DD-r²SCANH predicts that RbCaSbI6 (space group P312) (+0.75% biaxial strain in the (0001) plane) has a calculated band gap of 4.12 eV.
HSE06 hybrid DFT predicts that Sn2SeTe (space group R-3m) (in the unit cell of Pb2SeTe) has a calculated band gap of 0.28 eV.
HSE06 hybrid DFT predicts that La3Te2S (space group P-3m1) (at 4 GPa) has a calculated band gap of 0.00 eV.
HSE06 hybrid DFT gives SrAlGaB2O7 (space group R3) a calculated band gap of 6.09 eV.
HSE06 hybrid DFT gives Ga4Sn2TeS (space group I-4) a calculated band gap of 0.54 eV.
Measurements on unstrained Mn (P4132) find a band gap of 0 eV (a metal, no gap). HSE06 hybrid DFT gives Mn (space group R-3m) (-2% biaxial strain in the (0001) plane) a calculated band gap of 0.00 eV.
Experiment gives ZrS (NaCl type, Fm-3m) a band gap of 0 eV (a metal, no gap). OFR2 predicts that ZrS (space group P-62m) has a calculated band gap of 0.00 eV.
Experimentally, ZnTe (P63mc) has a band gap of 2.3 eV (nanostructure, micro-photoluminescence of single nanowires at room temperature). r²SCAN+D3(BJ) gives wurtzite ZnTe (space group P63mc) a calculated band gap of 1.99 eV.
In the lab, unstrained CdP2 (phase not stated) shows a band gap of 2.02 eV. r²SCAN50 gives alpha-CdP2 (uniaxial strain ∥ [010]: -1%) a calculated band gap of 4.25 eV.
DFT (PBEsol) predicts that Rb2ScInBr6 (space group R3) (in the unit cell of K2ScInBr6) has a calculated band gap of 1.97 eV.
As measured, Mg3N2 (anti-bixbyite, Ia-3) has a band gap of 2.8 eV. HSE06 hybrid DFT gives anti-B-sesquioxide-type Mg3N2 a calculated band gap of 2.69 eV.
HSE12s predicts that CaPdAu (space group Imma) has a calculated band gap of 0.00 eV.
HSE06 hybrid DFT gives SrGeV2O8 (space group C2/m) a calculated band gap of 4.61 eV.
HSE06 hybrid DFT predicts that Sc2Zn3Al (space group Cm) has a calculated band gap of 0.00 eV.
HSE12s gives CuGaTeS (space group Cc) a calculated band gap of 1.87 eV.
HSE06 hybrid DFT gives MnHfO3 (space group R-3) (in the unit cell of MnPtO3) a calculated band gap of 4.70 eV.
HSE06 hybrid DFT predicts that MgPb2HgTe4 (space group Pm) (in the unit cell of MgCd2HgTe4) has a calculated band gap of 0.00 eV.
r2SCAN meta-GGA gives Ni3AuSn2 (space group P-3m1) a calculated band gap of 0.00 eV.
B3PW91 predicts that LaScGeO5 (space group C2/c) has a calculated band gap of 5.93 eV.
HSE06 hybrid DFT gives RbLi2Bi (space group Pmmn) a calculated band gap of 0.72 eV.
r²SCANh gives TiSi2O6 (space group P-31m) a calculated band gap of 3.47 eV.
PBEsol+DMFT predicts that LiTiTe2 (space group P-3m1) has a calculated band gap of 0.00 eV.
DFT-LDA predicts that Ba4TeS3 (space group Pm-3m) has a calculated band gap of 1.75 eV.
DFT (PBEsol) predicts that AuZn2Al6 (space group P-62m) has a calculated band gap of 0.00 eV.
optPBE-vdW gives TaPdGe (space group P-62m) a calculated band gap of 0.00 eV.
As measured, unstrained AlPO4 (phase not stated) has an optical gap of 8.1 eV. r²SCAN+rVV10 predicts that cristobalite-type AlPO4 (space group I-4) ((001)-plane biaxial strain: -3%, cell clamped out of plane) has a calculated band gap of 6.71 eV.
r2SCAN meta-GGA predicts that cubic pyrochlore Ca2Ta2O7 has a calculated band gap of 2.77 eV.
GW (G0W0 from HSE06) predicts that CdGaSbTe (space group R3m) (on the lattice of HgGaSbTe) has a calculated band gap of 0.90 eV.
HSE06 hybrid DFT predicts that Sc2GaAlN4 (space group P3m1) has a calculated band gap of 3.97 eV.
DFT (PBEsol) predicts that Al4PAs2Sb (space group I-42m) (uniaxial strain ∥ [100]: +2%) has a calculated band gap of 1.01 eV.
HSE12s gives KGaGe (space group P63/mmc) (in the unit cell of KGaSi) a calculated band gap of 0.53 eV.
r2SCAN meta-GGA predicts that Ti2SiC (space group P63/mmc) has a calculated band gap of 0.00 eV.